Calculated properties

## Ge1 Sb2 Sc2 Te7 (P-3m1)
LDA results
V/N: 28.6 Å^3/atom

## Mo1 Te4 W1 (P-3m1), +2% (0001) biaxial strain
rev-vdW-DF2 results
V/N: 26.2 Å^3/atom

## Ge1 N8 Si2 Sn3 (Pm), +2% (001) biaxial strain
PBE results
V/N: 14.3 Å^3/atom

## Mn1 Pt1 Te2 (P-3m1), uniaxially strained by +1.5% along [11-20]
MACE-MPA-0 (machine-learned potential) results
V/N: 22.9 Å^3/atom

## EuAu2Sn (Fm-3m), -2.4% biaxial strain in the (110) plane
PBEsol results
V/N: 21.3 Å^3/atom

## Co3NiSi8 (Pm-3m), at 16 GPa
SevenNet-0 (machine-learned potential) results
V/N: 11.9 Å^3/atom

## InGa7P8 (P3m1), +3% biaxial strain in the (0001) plane
GFN1-xTB (tight binding) results
V/N: 23.9 Å^3/atom

## Cd7HgSe6Te2 (Amm2)
Stillinger-Weber (force field) results
V/N: 29.2 Å^3/atom

## C1 N2 Nb1 W2 (Pm)
r²SCAN results
V/N: 11.2 Å^3/atom

## ZnSnO3 (zinc metastannate) (R3c), +3% (0001) biaxial strain
r²SCAN results
V/N: 11.6 Å^3/atom

## BPO4 (boron phosphate) (P3221), 15 GPa
PBEsol results
V/N: 8.5 Å^3/atom
measured: BPO4 (P3121) at ambient pressure: volume = 9.48 Å³/atom (diffraction)

## Zr2TiGeO8 (Cm), +3% biaxial strain in the (100) plane
PET-OMAD-S (machine-learned potential) results
V/N: 13.5 Å^3/atom

## Mo1 Re1 S3 Se1 (P3m1)
PBE+D3(BJ) results
V/N: 17.5 Å^3/atom

## Pb1 S2 Zn1 (P3m1)
PBEsol results
V/N: 20.4 Å^3/atom

## CoPt2NiSi4 (Pm), -1% biaxial strain in the (010) plane
MACE-MPA-0 (machine-learned potential) results
V/N: 13.5 Å^3/atom

## Nb1 O6 Sr2 Ti1 (P4/mmm), +1.5% (001) biaxial strain
r²SCAN results
V/N: 12.8 Å^3/atom